{"formula": "Ti2SrPbO6", "sg": "P4/mmm, No. 123", "xc": "revTPSS", "remark": "doubtful", "mean electron mass [electron masses]": 0.62}
{"formula": "ZrPtS4", "sg": "P2/m", "case": "+2% uniaxial strain along [001]", "xc": "PBE+D3(BJ)", "volume [Å³ per atom]": 20}
{"formula": "MoWN2", "sg": "P3m1, No. 156", "case": "-1.5% (10-10) biaxial strain, out-of-plane dimension fixed", "xc": "PBEsol", "density of states within about 0.2 eV of the Fermi level [states/eV per atom]": 0.324, "energy relative to the unstrained cell [meV/atom]": 14.27, "mean in-plane stress, positive in tension [GPa]": -15.61}
{"formula": "ScInN2", "sg": "P3m1", "xc": "PET-OMat-S (machine-learned potential)", "energy of formation [eV per atom]": -0.8}
{"formula": "NbSiC2", "sg": "P63mc", "xc": "r2SCAN", "volume [Å³ per atom]": 12}
{"formula": "InYB2N4", "sg": "Cm, No. 8", "case": "at p = 5 GPa", "xc": "PBE", "lowest optical phonon at the zone centre (negative if imaginary) [cm⁻¹]": 66.85}
{"formula": "sodium tetrachlorobismuthate", "case": "ultrathin sheet", "xc": "HSE06@PBE", "calculated smallest direct gap [eV]": 4.024}
{"formula": "MnCoW2O8", "sg": "P2", "case": "-2.25% uniaxial strain along [001], other dimensions held", "xc": "PBEsol", "net moment [μB per atom]": 0.6}
{"formula": "Zn4CdS5", "sg": "R3m, No. 160", "xc": "Stillinger-Weber (force field)", "remark": "without LO-TO splitting", "top optical phonon [cm⁻¹]": 463}
{"formula": "AlIn2PAs2", "sg": "Cm, No. 8", "case": "at p = 2 GPa", "xc": "GW (G0W0@PBEsol)", "calculated band gap [eV]": 1.2}
{"formula": "SnSi5Ge6", "sg": "Pmm2, No. 25", "xc": "GFN1-xTB (tight binding)", "lowest optical phonon at the zone centre (negative if imaginary) [cm⁻¹]": 42.95}
{"formula": "L12 Ni3Pt", "sg": "Pm-3m, No. 221", "xc": "PBE", "lattice constant a [Å]": 3.654, "density [g/cm³]": 12.63, "mean distance to the nearest neighbour [Å]": 2.584, "measured": "a = 3.65 Å (L1_2)"}
{"formula": "europium(II) hydride", "sg": "Pnma, No. 62", "xc": "PBEsol", "energy of formation [eV per atom]": -0.7}
{"formula": "tetragonal lead titanate", "sg": "P4mm, No. 99", "case": "-1.2% (100) biaxial strain", "xc": "PBE", "volume [Å³ per atom]": 14, "measured": "unstrained PbTiO3 (P4mm): volume = 12.62 Å³/atom (298 K, diffraction)"}
{"formula": "AuK2AsCl6", "sg": "Fm-3m, No. 225", "xc": "PBEsol", "calculated band gap [eV]": 0.0}
{"formula": "BiCd2Cl", "sg": "R-3m, No. 166", "xc": "PET-OMAD-S (machine-learned potential)", "volume [Å³ per atom]": 27}
{"formula": "silicon-XII", "xc": "Tersoff (force field)", "bulk modulus [GPa]": 91, "measured": "bulk modulus = 108 GPa (Si-XII (r8), pressure derivative fixed at 5, compression)"}
{"formula": "Hg5SSe4", "sg": "R3m, No. 160", "case": "-2% uniaxial deformation along [0001]", "xc": "r2SCAN", "volume [Å³ per atom]": 29}
{"formula": "VMo3S8", "sg": "Pmm2, No. 25", "xc": "GFN1-xTB (tight binding)", "remark": "doubtful: it relaxed to a cell whose proportions differ from the given one's by over 8%; without LO-TO splitting", "top optical phonon [cm⁻¹]": 409}
{"formula": "InGa2AlAs4", "sg": "Cm", "case": "-0.75% uniaxial strain along [001]", "xc": "LDA", "volume [Å³ per atom]": 23}
{"formula": "GaInSc2O6", "sg": "R3, No. 146", "xc": "r2SCAN+D3(BJ)", "remark": "without LO-TO splitting", "top optical phonon [cm⁻¹]": 657}
{"formula": "γ-tungsten trioxide", "case": "-0.8% (001) biaxial strain", "xc": "PBEsol", "volume [Å³ per atom]": 14, "measured": "unstrained WO3 (P21/c): volume = 13.24 Å³/atom (diffraction)"}
{"formula": "magnetite (iron(II,III) oxide)", "xc": "PBE", "remark": "not the ground state; doubtful", "density of states within about 0.4 eV of the Fermi level [states/eV per atom]": 0.968, "spin polarisation near the Fermi level [%]": -31.25}
{"formula": "CdZn3S2Te2", "sg": "Cmm2", "case": "+0.5% uniaxial strain along [001]", "xc": "PBE", "hole mass (harmonic mean over directions) [m_e]": 0.207, "energy relative to the unstrained cell [meV/atom]": 0.070, "uniaxial stress, positive in tension [GPa]": 0.185}